First-principles data

Calculations on rhombohedral LaAl2GaO6 [No. 146] (lattice parameters set to InAl2GaO6 values) with DFT (PBEsol) yield a lowest zone-center optical phonon frequency (negative if imaginary) of 143.4 cm-1.
With GLLB-SC, we obtain for trigonal BaCd2P2 [No. 164] a hole eff. mass (directional harmonic avg.) of 0.217 m₀.
Calculations on rhombohedral ordered In0.6Al0.4As [No. 160] (+2% (0001) biaxial strain) with DFT (PBEsol) yield a strain energy per atom of 7.936 meV per atom and a mean in-plane stress σ∥ (positive = tensile) of 2.388 GPa.
With DFT (PBEsol), we obtain for hcp copper [No. 194] (-2.4% (11-20) biaxial strain) a lowest zone-center optical phonon frequency (negative if imaginary) of 112.3 cm-1.
Calculations on tetragonal S2MoO9 [No. 123] with DFT (PBEsol) yield a formation energy per atom of -0.58 eV/atom.
With r2SCAN meta-GGA, we obtain for HfZrSi2O8 [C222] a formation energy per atom of -3.10 eV/atom.
With DFT (PBE), we obtain for tetragonal LuYAl2O6 [No. 123] a volume per atom of 10.2 Å³/atom.
Calculations on AlN (aluminum nitride) with DFT (PBEsol) (remark: without LO-TO splitting) yield an ω_max(Γ) of 718 cm-1. Experiment gives AlN (F-43m) a highest zone-centre phonon of 646 cm⁻¹ (film, infrared spectroscopic ellipsometry).
Calculations on Ag [Fm-3m] with SevenNet-0 (machine-learned potential) yield a volume per atom of 18.1 Å³/atom. Experiment gives Ag (Fm-3m) a volume of 16.87 Å³/atom (diffraction).
With revPBE, we obtain for MgZnO2 [R-3m] (-1.6% biaxial strain in the (0001) plane) a calculated smallest valence-to-conduction band gap at the same k-point of 2.752 eV. In the lab, MgZnO2 (alloy, P63mc) shows a band gap of 4.5 eV (film).
Calculations on monoclinic YScTa2O8 [No. 5] (under +6.75% shear between [100] and [010]) with MACE-MPA-0 (machine-learned potential) yield a strain energy per atom of 4.779 meV per atom and a tangential stress of 1.931 GPa.
Calculations on rhombohedral ZrTaCSi [No. 160] with revTPSS yield a density of states N(E) averaged over approximately EF ± 0.2 eV of 0.596 states/eV per atom and a ⟨vF⟩ of 4.349 10⁵ m/s.
With PW91, we obtain for modderite (cobalt arsenide) (+3% (001) biaxial strain) a magnetic moment of 0.06 Bohr magnetons per atom.
Calculations on hexagonal TaC (tantalum carbide) [No. 189] with PW91 yield a density of states N(E) averaged over approximately EF ± 0.2 eV of 0.590 states/eV per atom.
Calculations on In2GaAlSb4 [P3m1] with DFT (PBE) yield a formation energy per atom of -0.11 eV/atom.
Calculations on orthorhombic barium titanate with DFT (PBEsol) (remark: without LO-TO splitting) yield an ω_max(Γ) of 520 cm-1. Experimentally, BaTiO3 (Amm2) has a highest zone-centre phonon of 532 cm⁻¹ (Raman scattering).
With DFT-LDA, we obtain for orthorhombic SnPbZr2O6 [No. 25] (ε_[010] = +1.5%, uniaxial) a calculated energy band gap of 1.55 eV.
With PET-OMat-S (machine-learned potential), we obtain for orthorhombic NiFeTiO5 [No. 38] an incompressibility of 148 GPa.
Calculations on hexagonal SbVS4 [No. 194] with PBE+D3(BJ) yield a crystal density of 4.304 g/cm^3, a mean NN distance of 2.509 Å, a cell length a of 3.400 Å, a cell parameter along the c axis of 23.19 Å and a mean bond length between the S site and its 3 nearest neighbours of 2.509 Å.
With MACE-MPA-0 (machine-learned potential), we obtain for Cr2WMoN4 [P3m1] (P3m1 order with 9% unlike pairs) a volume per atom of 9.3 Å³/atom.
With PBE+D3(BJ), we obtain for trigonal ordered SnS1.75Se0.25 [No. 156] a volume per atom of 22.9 Å³/atom.
Calculations on hexagonal ErNi6Ge4 [No. 187] with DFT (PBE) yield a cell length a of 6.822 Å and a cell parameter along the c axis of 3.738 Å.
With MACE-MPA-0 (machine-learned potential), we obtain for CuZnO2 [P3m1] an incompressibility of 127 GPa.
With MACE-MPA-0 (machine-learned potential), we obtain for cubic BaSrHfPbO6 [No. 216] a lowest zone-center optical phonon frequency (negative if imaginary) of -153.1 cm-1.